DFT results

Rb₂CuVS₄ (Fddd)
functional: B3LYP
computed band gap: 2.69 eV

perovskite BaZrS₃, on the r2SCAN+rVV10 structure
functional: HSE06 hybrid DFT
computed band gap: 1.81 eV
experimental value: band gap = 1.81 eV (distorted perovskite, ceramic, 300 K, photoluminescence)

Na₂CdSnS₄ (C2)
functional: GGA-PBE
computed band gap: 1.92 eV

CsSbS2 (P21/c), on the r2SCAN+rVV10 structure
functional: QSGW
computed band gap: 3.60 eV

Ru2Ge3 (P-4c2)
functional: HSEsol
computed band gap: 0.76 eV
experimental value: band gap = 0.34 eV (tetragonal high-temperature phase, high-temperature phase, gap derived from resistivity, resistivity vs temperature)

Pb₃BiV₃O₁₂ (Cc), on the r2SCAN structure
functional: DD-r2SCANH with spin-orbit coupling
computed band gap: 4.12 eV

CoTiO3 (R-3)
functional: B3LYP
computed band gap: 3.90 eV
experimental value: band gap = 2.28 eV

KInS₂ (C2/c)
functional: HSE06 hybrid DFT
computed band gap: 3.20 eV

tetradymite-type Sb₂Te₂Se
functional: B3LYP
remark: it relaxed far from the starting structure
computed band gap: 1.36 eV
experimental value: band gap = 0.34 eV (296 K, optical transmission)

BiSbTeSe₂ (R3m)
functional: revPBE
remark: it relaxed far from the starting structure
computed band gap: 0.76 eV
experimental value: BiSbTeSe2 (alloy, R-3m): band gap = 0.16 eV (300 K, onset of infrared transmittance)

spinel-type K₂Zn(CN)₄
functional: PBE+D3
computed band gap: 6.05 eV

Ba₂ZrS₄ (I4/mmm)
functional: HSE06+D3
computed band gap: 1.30 eV

fluorite CdF₂
functional: PBE0
computed band gap: 5.90 eV
experimental value: band gap = 8.0 eV (cubic fluorite)

layered LiCoO₂
functional: PBE0
computed band gap: 5.07 eV

Tl2Te3 (Cc), on the r2SCAN+rVV10 structure
functional: QSGW with the vertex
computed band gap: 0.73 eV
experimental value: Tl2Te3 (C2/c): band gap = 0.68 eV

CsSbSe₂ (P2₁/c)
functional: HSE06 hybrid DFT
computed band gap: 1.99 eV

KNb3O8 (Cmcm), on the r2SCAN structure
functional: G0W0@r2SCAN
computed band gap: 4.63 eV
experimental value: band gap = 3.7 eV (powder)

red bronze KMo₃O₉ (C2/m), on the r2SCAN structure
functional: DD-RSH-CAM with spin-orbit coupling
computed band gap: 1.32 eV

pyrite-type RuSe₂, on the r2SCAN structure
functional: HSE06 hybrid DFT
computed band gap: 1.27 eV
experimental value: optical gap = 1.0 eV (pyrite, polycrystal)

NiO (Fm-3m)
functional: revPBE+D3
remark: D3 may have made this false
computed band gap: 1.01 eV
experimental value: band gap = 3.7 eV (rock salt)

Nd₂Te₃ (Pnma)
functional: AM05
remark: 4f levels left out
computed band gap: 0.00 eV
experimental value: Nd2Te3 (phase not stated): band gap = 0.8 eV

NaAsS₂ (P2₁/c)
functional: revTPSS
computed band gap: 1.49 eV
experimental value: band gap = 2.23 eV

TlHgCl3 (Pnma)
functional: HSE06+D3
remark: D3 may have made this false
computed band gap: 3.76 eV
experimental value: band gap = 2.74 eV (single crystal, 292 K, optical absorption edge)

rock-salt BaTe (Fm-3m)
functional: LAK
computed band gap: 2.11 eV

β-Ga₂Se₃ (Cc), on the r2SCAN structure
functional: an optimally tuned hybrid with spin-orbit coupling
computed band gap: 2.49 eV
experimental value: band gap = 2.04 eV (β, 77 K, indirect, electroabsorption)

KEuPSe₄ (P2₁/m), on the r2SCAN+rVV10 structure
functional: r2SCAN0
computed band gap: 2.56 eV
experimental value: band gap = 1.88 eV

Ba₂V₄Te₃O₁₈ (C2/c)
functional: r2SCAN0
computed band gap: 5.31 eV

Rb₂AgVS₄ (Fddd), on the r2SCAN+rVV10 structure
functional: r2SCAN0
computed band gap: 3.25 eV

NaLiHSiB3O8 (P21/c)
functional: optB88-vdW
computed band gap: 5.37 eV

rhombohedral CsGeCl3 (R3m), on the r2SCAN+rVV10 structure
functional: DD-RSH-CAM with spin-orbit coupling
computed band gap: 3.17 eV

B2 CsAu
functional: PBE0
computed band gap: 1.84 eV
experimental value: optical gap = 2.6 eV (optical absorption)

Bi₇O₅F₁₁ (C2)
functional: HSE06 hybrid DFT
remark: it relaxed far from the starting structure
computed band gap: 5.34 eV
experimental value: band gap = 4.05 eV (UV-vis diffuse reflectance)